cubic CsHgCl3 (space group Pm-3m)
functional: SCAN
shear modulus (Hill average): 12.34 GPa
Young's modulus (Hill average): 33.15 GPa
elastic constant C11: 54.37 GPa
elastic constant C12: 25.61 GPa
elastic constant C44: 11.15 GPa
Poisson's ratio (Hill average): 0.343

periclase (magnesium oxide)
functional: LDA
shear modulus (Hill average): 135.7 GPa
Young's modulus (Hill average): 322.6 GPa
elastic constant C11: 325.1 GPa
elastic constant C12: 96.24 GPa
elastic constant C44: 152.1 GPa
observed: shear modulus = 131 GPa (periclase, 298 K, isotropic aggregate (VRH)), Young's modulus = 310 GPa (NaCl type, polycrystal), C11 = 294 GPa (periclase, single crystal, 298 K), C12 = 95.36 GPa, C44 = 148 GPa (single crystal, 293 K, ultrasonic)

Hg5S3Se2 (space group I-4m2), on the lattice of Cd5S3Se2
functional: Stillinger-Weber (force field)
shear modulus (Hill average): 21.82 GPa
Young's modulus (Hill average): 58.75 GPa
elastic constant C11: 95.60 GPa
elastic constant C12: 42.60 GPa
elastic constant C13: 52.58 GPa
elastic constant C33: 85.14 GPa

Si5Sn3 (space group Pm, No. 6)
functional: SevenNet-l3i5 (machine-learned potential)
shear modulus (Hill average): 27.89 GPa
Young's modulus (Hill average): 71.55 GPa
Poisson's ratio (Hill average): 0.282
Vickers hardness (empirical estimate): 4.212 GPa
longitudinal speed of sound in a polycrystal: 4.805 km/s
transverse speed of sound in a polycrystal: 2.645 km/s

AsGa2Sb (space group Pmn21, No. 31)
functional: PET-OMat-S (machine-learned potential)
shear modulus (Hill average): 32.99 GPa
Young's modulus (Hill average): 81.40 GPa
Poisson's ratio (Hill average): 0.234
Vickers hardness (empirical estimate): 4.981 GPa
longitudinal speed of sound in a polycrystal: 4.268 km/s
transverse speed of sound in a polycrystal: 2.516 km/s

Ge3Pb2Si3 (space group Cm, No. 8)
functional: PET-OMAD-S (machine-learned potential)
shear modulus (Hill average): 27.92 GPa
Young's modulus (Hill average): 71.82 GPa
Poisson's ratio (Hill average): 0.286
longitudinal speed of sound in a polycrystal: 3.986 km/s
transverse speed of sound in a polycrystal: 2.182 km/s
elastic Debye temperature: 246.6 K

AsIn3P2 (space group Imm2, No. 44)
functional: MACE-MPA-0 (machine-learned potential)
shear modulus (Hill average): 26.15 GPa
Young's modulus (Hill average): 69.03 GPa
Poisson's ratio (Hill average): 0.320
Vickers hardness (empirical estimate): 3.948 GPa
longitudinal speed of sound in a polycrystal: 4.521 km/s
transverse speed of sound in a polycrystal: 2.326 km/s

C5HfNb2Ta2 (space group Cm, No. 8)
functional: PET-OMAD-S (machine-learned potential)
shear modulus (Hill average): 151.4 GPa
Young's modulus (Hill average): 384.7 GPa

AlBi3O6 (space group R3, No. 146)
functional: SevenNet-0 (machine-learned potential)
remark: doubtful: the cell is unstable against strain in DFT
shear modulus (Hill average): 15.86 GPa
Young's modulus (Hill average): 44.74 GPa
elastic constant C11: 149.0 GPa
elastic constant C12: 119.4 GPa
elastic constant C13: 55.25 GPa
elastic constant C33: 78.24 GPa

Br2ClTl3 (space group P-6m2, No. 187)
functional: MACE-MPA-0 (machine-learned potential)
shear modulus (Hill average): 5.26 GPa
Young's modulus (Hill average): 14.48 GPa
elastic constant C11: 23.11 GPa
elastic constant C12: 18.11 GPa
elastic constant C13: 15.79 GPa
elastic constant C33: 33.59 GPa

Al2NiRu (space group Pmn21, No. 31)
functional: MACE-MPA-0 (machine-learned potential)
remark: doubtful: it relaxed to a cell whose proportions differ from the given one's by over 8%
shear modulus (Hill average): 22.51 GPa
Young's modulus (Hill average): 63.85 GPa
Poisson's ratio (Hill average): 0.418
longitudinal speed of sound in a polycrystal: 5.051 km/s
transverse speed of sound in a polycrystal: 1.895 km/s
elastic Debye temperature: 264.7 K

rock-salt BaO (space group Fm-3m)
functional: rSCAN
shear modulus (Hill average): 37.55 GPa
Young's modulus (Hill average): 96.84 GPa
elastic constant C11: 133.3 GPa
elastic constant C12: 48.45 GPa
elastic constant C44: 34.60 GPa
observed: shear modulus = 36 GPa (298 K), C11 = 126.1 GPa (experimental value quoted from Madelung's handbook), C12 = 50 GPa, C44 = 34.4 GPa (rocksalt)

6H-germanium carbide, relaxed from P63mc polymorph 1
functional: GFN1-xTB (tight binding)
shear modulus (Hill average): 108.8 GPa
Young's modulus (Hill average): 266.0 GPa
energy relative to the P3m1 structure: -0.74 meV/atom
Poisson's ratio (Hill average): 0.222
Vickers hardness (empirical estimate): 16.43 GPa

B1 zinc oxide
functional: optB88-vdW
shear modulus (Hill average): 63.78 GPa
Young's modulus (Hill average): 170.0 GPa
elastic constant C11: 228.4 GPa
elastic constant C12: 140.0 GPa
elastic constant C44: 81.57 GPa
observed: ZnO (P63mc): Young's modulus = 120 GPa (303 K); ZnO (zincite, P63mc): shear modulus = 44.2 GPa (polycrystal, 298 K, 99% dense, ultrasonic interferometry)

NbW5 (space group Cmmm, No. 65)
functional: PET-MAD-S 1.6 (machine-learned potential)
shear modulus (Hill average): 107.8 GPa
Young's modulus (Hill average): 276.0 GPa

wurtzite zinc selenide
functional: PET-OMat-S (machine-learned potential)
shear modulus (Hill average): 26.75 GPa
Young's modulus (Hill average): 69.19 GPa
elastic constant C11: 93.90 GPa
elastic constant C12: 42.39 GPa
elastic constant C13: 30.16 GPa
elastic constant C33: 108.9 GPa
observed: ZnSe (F-43m): shear modulus = 29.1 GPa, Young's modulus = 75.4 GPa (polycrystal, ultrasonic pulse-echo overlap)

Fe2Co4ZnSi (space group R-3m)
functional: PET-OMat-S (machine-learned potential)
shear modulus (Hill average): 89.47 GPa
Young's modulus (Hill average): 234.0 GPa
elastic constant C11: 355.2 GPa
elastic constant C12: 142.3 GPa
elastic constant C13: 112.0 GPa
elastic constant C33: 383.3 GPa

As3Ga3In2P2 (space group Cm, No. 8)
functional: MACE-MPA-0 (machine-learned potential)
shear modulus (Hill average): 29.56 GPa
Young's modulus (Hill average): 76.64 GPa

In3GaSe3S (space group P3m1)
functional: PET-OMAD-S+D3(BJ) (machine-learned potential)
shear modulus (Hill average): 17.40 GPa
Young's modulus (Hill average): 44.94 GPa
elastic constant C11: 74.93 GPa
elastic constant C12: 27.38 GPa
elastic constant C13: 17.55 GPa
elastic constant C33: 54.40 GPa

CdMg2Se4Sn (space group P4/mmm, No. 123)
functional: MACE-MPA-0 (machine-learned potential)
shear modulus (Hill average): 26.47 GPa
Young's modulus (Hill average): 68.71 GPa
elastic constant C11: 94.90 GPa
elastic constant C12: 43.85 GPa
elastic constant C13: 34.99 GPa
elastic constant C33: 92.53 GPa

LiPSe2 (space group C2/m, No. 12)
functional: r2SCAN+D3(BJ)
shear modulus (Hill average): 16.69 GPa
Young's modulus (Hill average): 40.78 GPa
energy relative to the Cc structure: 30.03 meV/atom
Poisson's ratio (Hill average): 0.222
longitudinal speed of sound in a polycrystal: 3.458 km/s
transverse speed of sound in a polycrystal: 2.068 km/s

HfSi8Ti3 (space group Amm2, No. 38)
functional: PET-OMAD-S (machine-learned potential)
shear modulus (Hill average): 96.02 GPa
Young's modulus (Hill average): 232.0 GPa
Poisson's ratio (Hill average): 0.208
longitudinal speed of sound in a polycrystal: 7.048 km/s
transverse speed of sound in a polycrystal: 4.280 km/s
elastic Debye temperature: 578.2 K

NbNi9TaTi (space group P4mm, No. 99)
functional: MACE-MPA-0 (machine-learned potential)
shear modulus (Hill average): 72.61 GPa
Young's modulus (Hill average): 193.4 GPa
elastic constant C11: 280.1 GPa
elastic constant C12: 150.1 GPa
elastic constant C13: 151.5 GPa
elastic constant C33: 258.1 GPa

GdO6Sc3 (space group Cm, No. 8)
functional: MACE-MPA-0 (machine-learned potential)
shear modulus (Hill average): 37.68 GPa
Young's modulus (Hill average): 101.6 GPa

Ge2Se3Sn4Te3 (space group P2/m, No. 10)
functional: PET-MAD-S 1.6 (machine-learned potential)
shear modulus (Hill average): 26.79 GPa
Young's modulus (Hill average): 67.18 GPa
Poisson's ratio (Hill average): 0.254
longitudinal speed of sound in a polycrystal: 3.655 km/s
transverse speed of sound in a polycrystal: 2.099 km/s
elastic Debye temperature: 228.0 K

InO6PSr2 (space group Fm-3m, No. 225)
functional: SevenNet-0 (machine-learned potential)
shear modulus (Hill average): 90.67 GPa
Young's modulus (Hill average): 227.8 GPa
elastic constant C11: 265.6 GPa
elastic constant C12: 101.1 GPa
elastic constant C44: 96.75 GPa

MoN2Nb (space group P-3m1, No. 164)
functional: PET-OMAD-S (machine-learned potential)
shear modulus (Hill average): 201.8 GPa
Young's modulus (Hill average): 502.9 GPa
highest zone-centre vibration of the computed cell: 595.2 cm⁻¹
Poisson's ratio (Hill average): 0.246
longitudinal speed of sound in a polycrystal: 8.237 km/s
transverse speed of sound in a polycrystal: 4.782 km/s

trigonal selenium (space group P3221, No. 154)
functional: LDA
shear modulus (Hill average): 26.16 GPa
Young's modulus (Hill average): 64.13 GPa
elastic constant C11: 53.23 GPa
elastic constant C12: 15.16 GPa
elastic constant C13: 35.14 GPa
observed: shear modulus = 6.46 GPa (gray), Young's modulus = 23.4 GPa (trigonal, isotropic value calculated from elastic data), C11 = 19.8 GPa (single crystal), C12 = 6.6 GPa (at room temperature, on a single crystal), C13 = 26.2 GPa (hexagonal, single crystal, 300 K)

Mg3SbH3 (space group Pm-3m)
functional: PET-OMat-S (machine-learned potential)
shear modulus (Hill average): 25.45 GPa
Young's modulus (Hill average): 63.20 GPa
elastic constant C11: 83.35 GPa
elastic constant C12: 19.49 GPa
elastic constant C44: 21.85 GPa

BrCo2P (space group R3m, No. 160)
functional: SevenNet-l3i5 (machine-learned potential)
shear modulus (Hill average): 22.68 GPa
Young's modulus (Hill average): 62.57 GPa
elastic constant C11: 155.6 GPa
elastic constant C12: 133.2 GPa
elastic constant C13: 29.35 GPa
elastic constant C33: 126.4 GPa

GeO4Si (space group Cmmm, No. 65)
functional: rigid-ion Morse (force field)
shear modulus (Hill average): 150.4 GPa
Young's modulus (Hill average): 385.7 GPa
Poisson's ratio (Hill average): 0.282
longitudinal speed of sound in a polycrystal: 9.816 km/s
transverse speed of sound in a polycrystal: 5.409 km/s
elastic Debye temperature: 867.1 K

In2Sb2SeTe5 (space group R3m, No. 160)
functional: SevenNet-0+D3(BJ) (machine-learned potential)
shear modulus (Hill average): 7.18 GPa
Young's modulus (Hill average): 20.34 GPa
elastic constant C11: 57.54 GPa
elastic constant C12: 40.78 GPa
elastic constant C13: 32.04 GPa
elastic constant C33: 45.38 GPa